Calculated properties

(0001) Ni3Sn-type Ni3In surface, 8.3 Å thick film | HSE12s | calculated bandgap energy: 0.00 eV; vs experimental value: bulk Ni3In (P63/mmc): band gap = 0 eV (a metal, no gap)
YO2 (yttrium oxide) (C2/m, no. 12) | HSE06 | lattice parameter along the a axis: 6.765 Å | b-axis lattice constant: 3.703 Å | unit-cell edge length c: 6.173 Å | calculated density: 5.223 g/cm3 | nearest-neighbor distance averaged over all atoms: 1.977 Å | conventional-cell β: 96.21 °
cubic Laves phase TiCo2 | r2SCAN (remark: doubtful) | density of states N(E) averaged over approximately E_F ± 0.4 eV: 1.092 states/eV per atom | spin polarization near the Fermi level: -30.78 % | highest spin magnetic moment among all atomic sites: 1.481 Bohr magnetons
ordered AlAs0.5Sb0.5 (Pm, no. 6), Zn(Al) defect (site 1 of 6), 1 of 12 replaced | LMBJ | calculated largest eigenvalue gap in the neighborhood of the Fermi level: 0.994 eV | calculated E_LUMO − E_HOMO: 0.000 eV
Pt8Ag intermetallic (P-31m, no. 162), (0001) facet, 20.4 Å thick film | SevenNet-l3i5 (machine-learned potential) | γ_surf: 1.32 J/m^2
Cd5ZnS4Se2 (Cm), neutral Cd vacancy (site 4 of 5), 24-atom cell, from the pure elements | r2SCAN+D4 (remark: doubtful: it includes the strain energy of another functional's geometry) | E_f: 4.35 eV
Sr2Pt3Sn intermetallic (R-3m, no. 166) | MS2 | density of states N(E) averaged over approximately E_F ± 0.4 eV: 0.453 states/eV per atom
LaNb2Fe9 intermetallic (C2/m, no. 12), Ti(Nb) defect, 1 of 6 replaced | PBEsol (remark: doubtful) | substitutional energy: -0.42 eV
WRu2Zn (P4/mmm), (110) surface, 4.3 Å film | PBEsol | WF: 4.90 eV
(010) Pb2CdSeTe2 surface (Imm2, no. 44), 9.3 Å thick film | r2SCAN | nearest-neighbor distance averaged over all atoms: 2.965 Å | height difference between the highest and lowest nuclei in the film: 6.685 Å | shortest interatomic distance: 2.913 Å
CaZnGa3 intermetallic (I4mm, no. 107), (100) facet, 6.2 Å thick film | r2SCAN | density of states N(E) averaged over approximately E_F ± 0.2 eV: 0.392 states/eV per atom
K2NiO2 (potassium nickel oxide), film, in (110) orientation,, roughly 11 Å in thickness, outermost Ni sites occupied by Co | PBEsol | magnetization M: 0.50 Bohr magnetons per atom
K2RuBr6 (potassium ruthenium bromide) (C2/m, no. 12) | PBEsol | density of states N(E) averaged over approximately E_F ± 0.2 eV: 0.565 states/eV per atom | spin polarization near the Fermi level: -99.18 % | highest spin magnetic moment among all atomic sites: 1.323 Bohr magnetons
MnCo3B2 (manganese cobalt boride) (Fmm2, no. 42), (110) facet, 3.6 Å thick film | HSE03 | WF: 3.99 eV
Mn5O8 (R-3m) | HSEsol | highest spin magnetic moment among all atomic sites: 4.419 Bohr magnetons; vs experimental value: Mn5O8 (C2/m): ordered moment = 3.8 μB (for Mn, give or take 0.2, the largest of three sites, at 9 K, by neutron diffraction, on a powder)
Cd2Zn5S5Se2 (R3m), Cl substituting for S (site 4 of 5), 1 in 15 | r2SCAN+D3(BJ)-ATM | substitutional energy: 1.18 eV
SrLaPd2As2 (strontium lanthanum palladium arsenide) (P-3m1, no. 164), (11-20) facet, 8.6 Å thick film | PBEsol | γ_surf: 1.22 J/m^2
Ru (R-3m, no. 166), neutral Vac(Ru) defect (site 1 of 2), 36-atom cell, μ_i = μ_i(pure element) | r2SCAN+D3(BJ)-ATM+SOC (remark: doubtful: it includes the strain energy of another functional's geometry) | E_f: 2.62 eV
(10-10) BaMnP2Se8 surface (P-3, no. 147), 10.5 Å thick film | HISS | calculated bandgap energy: 0.68 eV
Rb4IrO4 (I4/m), neutral O interstitial, 36-atom cell | HSE06 (remark: not the ground state) | calculated largest eigenvalue gap in the neighborhood of the Fermi level: 1.744 eV | calculated E_LUMO − E_HOMO: 1.744 eV | total magnetic moment per cell: 12 Bohr magnetons | highest spin magnetic moment among all atomic sites: 1.456 Bohr magnetons
(11-20) SrZrPI surface (R3m, no. 160), 6.0 Å thick film | r2SCAN | WF: 2.36 eV
Ti2NbSi6 (titanium niobium silicide) (C222, no. 21), neutral H(i) defect, 36-atom cell, μ_i = μ_i(pure element) | r2SCAN+SOC (remark: doubtful: it includes the strain energy of another functional's geometry) | E_f: 0.22 eV
Ba2MoO4 (barium molybdenum oxide) (I4/mmm, no. 139) | r2SCAN | lattice parameter along the a axis: 3.992 Å | unit-cell edge length c: 13.62 Å | calculated density: 6.650 g/cm3 | nearest-neighbor distance averaged over all atoms: 2.226 Å | average O nearest-neighbor distance: 2.049 Å
α-Mg3N2, Se(N) defect (site 1 of 2), 1 of 16 replaced | r2SCAN (remark: doubtful) | substitutional energy: 1.92 eV